Within PET-MAD-S 1.6 (machine-learned potential), VW2CN2 [P3m1] is found to have a V/N of 9.8 Å³/atom. Within DFT-PBE, TaNbN2 [P-6] is found to have a density of states N(E) averaged over approximately EF ± 0.4 eV of 0.124 states/eV per atom. Within PET-OMat-S (machine-learned potential), Fe2RuPd2Ni3 [Pmm2] ((010) biaxial strain, ε = +0.75%) is found to have an elastic strain energy of 1.113 meV per atom and an average in-plane stress (tensile positive) of 1.867 GPa. Within EAM (force field), PtNiCu2 [C2/m] is found to have a V/N of 11.7 Å³/atom. Within HSE06@PBE, La3ReO8 [Cmcm] is found to have a calculated minimum direct band gap of 3.445 eV. Sb2RuFeO6 [Pmm2] was studied in MACE-MPA-0 (machine-learned potential), where its V/N equals 13.9 Å³/atom. A nanosheet of ordered Cd0.5Zn0.5Cl2 was studied in DFT-PBE, where its min. optical phonon freq. at Γ (imag. as negative) equals 54.48 cm⁻¹. Cu2H2OS [Pm] was studied in MACE-MPA-0 (machine-learned potential), where its min. optical phonon freq. at Γ (imag. as negative) equals 85.93 cm⁻¹. Within DFT-PBE, MnV [P-6m2] is found to have a density of states N(E) averaged over approximately EF ± 0.2 eV of 1.650 states/eV per atom, an avg. Fermi velocity vF of 2.687 10⁵ m/s, a spin polarisation near the Fermi level of -7.66 % and a max. atomic spin moment ms of 1.344 Bohr magnetons. Within DFT-PBE, Pt2Ru2GeSi3 [Pm] ((001) biaxial strain, ε = -1.5%) (remark: doubtful) is found to have a density of states N(E) averaged over approximately EF ± 0.2 eV of 0.087 states/eV per atom. Within DFT-PBE, LaTaO4 [P-4m2] (at p = 4.5 GPa) is found to have an electron effective mass m* of 0.83 m0. KBiHf2O6 [Fm-3m] was studied in r²SCAN+SOC, where its calculated minimum direct band gap equals 0.828 eV. Within GW (G0W0@PBE), WMoS2Se2 [P-6m2] (remark: doubtful) is found to have a calculated electronic band gap of 0.96 eV. When WMoS2Se2 (alloy, P63/mmc) is measured, the optical gap is 1.74 eV (nanostructure, UV-Vis absorbance). rock-salt ZnO [Fm-3m] was studied in DFT-PBE, where its V/N equals 10.2 Å³/atom. In the lab, ZnO (P63mc) shows a volume of 11.80 Å³/atom (diffraction). Al4PN3 [Cm] was studied in DFT-PBEsol, where its min. optical phonon freq. at Γ (imag. as negative) equals 141.2 cm⁻¹. MgZrN2 [R-3m] (cell parameters taken from CdZrN2) was studied in WC, where its calculated minimum direct band gap equals 2.128 eV.